Calculated properties

ordered In<sub>0.5</sub>Ga<sub>0.25</sub>Al<sub>0.25</sub>N in P3m1, trigonal by r2SCAN -> mean atomic volume 13.2 Å³ per atom
ordered CdS<sub>0.5</sub>Se<sub>0.25</sub>Te<sub>0.25</sub> in Cm, monoclinic by Stillinger-Weber (force field) -> lowest optical phonon frequency at Γ (imaginary shown as negative) 69.95 cm^-1
Sr<sub>2</sub>IrBiO<sub>6</sub> in P-1, triclinic, on the lattice of Ba2IrBiO6 by PBEsol -> DOS within ~0.2 eV of E<sub>F</sub> 0.547 states/eV per atom, near-E<sub>F</sub> spin polarization -46.33 %, maximum spin magnetic moment on a single atom 0.748 μ_B
Sr5CaSn2O2 in I4/mmm by HSE06 -> formation energy per atom -1.57 eV atom⁻¹
W<sub>2</sub>TaAl<sub>3</sub> in Cmmm, orthorhombic by HISS (remark: without LO-TO splitting) -> highest optical phonon frequency at Γ 354 cm^-1
HfNi3 in Pm-3m by optB88-vdW -> lowest optical phonon frequency at Γ (imaginary shown as negative) 137.3 cm^-1
Sr<sub>2</sub>CdBi<sub>2</sub> in Cmc2<sub>1</sub>, orthorhombic by r2SCAN0 -> theoretical minimum vertical band gap 1.260 eV
Na<sub>2</sub>PbHgCl<sub>6</sub> in R3, rhombohedral by LDA -> mean atomic volume 24.5 Å³ per atom
In<sub>4</sub>NP<sub>3</sub> in R3m, rhombohedral, +3% biaxial strain in the (0001) plane by HSE06 -> strain energy per atom 18.53 meV atom⁻¹, mean in-plane stress (negative in compression) 4.147 GPa
MgTe in R-3m by rev-vdW-DF2 -> theoretical minimum vertical band gap 2.076 eV [experiment: MgTe (F-43m): band gap 3.5 eV (quoted in the Experimental column of Table 1)]
Sc<sub>2</sub>CoPt<sub>3</sub>Ag<sub>2</sub> in Fmmm, orthorhombic by PET-OMat-S (machine-learned potential) -> elastic Debye temperature θ<sub>D</sub> 303.4 K
Y<sub>4</sub>RuZn<sub>3</sub> in P4/mmm, tetragonal by r2SCAN -> theoretical VBM–CBM gap 0.00 eV
K<sub>2</sub>Ca<sub>2</sub>BiAs in P4mm, tetragonal, +0.75% biaxial strain in the (001) plane by r2SCAN -> out-of-plane strain normal to (001) -0.654 %
CdZn<sub>5</sub>S<sub>4</sub>Se<sub>2</sub> in P3m1, trigonal by PET-MAD-S 1.6 (machine-learned potential) -> formation energy per atom -0.93 eV atom⁻¹
Sc<sub>3</sub>Ir<sub>2</sub>Ag in Cmmm, orthorhombic by HSE06 -> theoretical VBM–CBM gap 0.00 eV
LuSc<sub>2</sub>InN in P4/mmm, tetragonal by r2SCAN+D3(BJ)-ATM -> DOS within ~0.2 eV of E<sub>F</sub> 0.446 states/eV per atom
HfGaAl2 in I4/mmm by PBEsol -> elastic modulus C<sub>13</sub> 49.31 GPa, elastic modulus C<sub>33</sub> 220.4 GPa, elastic modulus C<sub>44</sub> 89.37 GPa, isotropically averaged Drude plasma energy 5.035 eV, bare in-plane plasma frequency ω<sub>p</sub>,ab 5.220 eV, intraband plasma frequency ω<sub>p</sub> (E ∥ c) 4.642 eV
BeZnSeTe in P3m1, trigonal by PBEsol -> mean atomic volume 22.2 Å³ per atom
ordered PbS<sub>0.25</sub>Se<sub>0.75</sub> in R3m, rhombohedral by LDA -> theoretical VBM–CBM gap 0.35 eV
HfAg<sub>5</sub> in P4/mmm, tetragonal by HSE06 -> DOS within ~0.4 eV of E<sub>F</sub> 0.449 states/eV per atom
Hf<sub>2</sub>V<sub>2</sub>N<sub>3</sub> in I4/mmm, tetragonal by r2SCAN+rVV10 (remark: doubtful: it includes the strain energy of another functional's geometry) -> formation energy per atom -1.52 eV atom⁻¹
InB<sub>3</sub>P<sub>3</sub>Sb in R3m, rhombohedral by PBEsol -> formation energy per atom 0.15 eV atom⁻¹
AuCuGa2O4 in P-6m2, on the lattice of AgCuGa2O4 by r2SCAN (remark: without LO-TO splitting) -> highest optical phonon frequency at Γ 740 cm^-1
Co<sub>2</sub>AgAl<sub>2</sub> in Cm, monoclinic by HISS -> net magnetization 0.75 Bohr magnetons per atom